Computed values

LiScTe₂ (space group P3̄m1)
functional: r2SCAN+rVV10
formation enthalpy: -1.4 eV/atom

SrAg₄As₂ (space group R3̄m)
functional: GGA-PBE
formation enthalpy: -0.3 eV/atom

Be₂PO₂F₅ (space group Cm)
functional: GGA-PBE
formation enthalpy: -2.8 eV/atom

Mg₃Fe₉Cr₄O₂₄ (space group P1)
functional: r²SCAN
formation enthalpy: -2.0 eV/atom

C₅H₃NI₂ (space group Fmm2)
functional: r2SCAN+D4
formation enthalpy: 0.1 eV/atom

H₂SiO₂ (space group P4₃32)
functional: r²SCAN
formation enthalpy: -1.8 eV/atom

double perovskite Sr₂YBiO₆
functional: GGA-PBE
formation enthalpy: -2.4 eV/atom

ReCo₂ (space group Fd3̄m)
functional: r²SCAN
formation enthalpy: 0.1 eV/atom

BiTeBr (space group P2₁/m)
functional: r2SCAN+D4
formation enthalpy: -0.5 eV/atom
lab value: BiTeBr (P3m1): formation enthalpy = -127.2 kJ/mol (298 K, from decomposition vapour pressure data)

Li₂NbF₆ (space group P3̄1m)
functional: r²SCAN
formation enthalpy: -3.3 eV/atom

Th2ICl7 (space group C2)
functional: r2SCAN+rVV10
formation enthalpy: -2.4 eV/atom

ScCo₄P₂ (space group P4₂/mnm)
functional: GGA-PBEsol
formation enthalpy: -0.9 eV/atom

LaCu₂ (space group P6/mmm)
functional: r²SCAN
formation enthalpy: -0.2 eV/atom

CaIBr (space group Imma)
functional: r2SCAN+rVV10
formation enthalpy: -2.0 eV/atom

Co₂F₅ (space group Immm)
functional: r2SCAN+U
formation enthalpy: -2.2 eV/atom

CaMn2F6 (space group Pmn21)
functional: r2SCAN+U
formation enthalpy: -3.3 eV/atom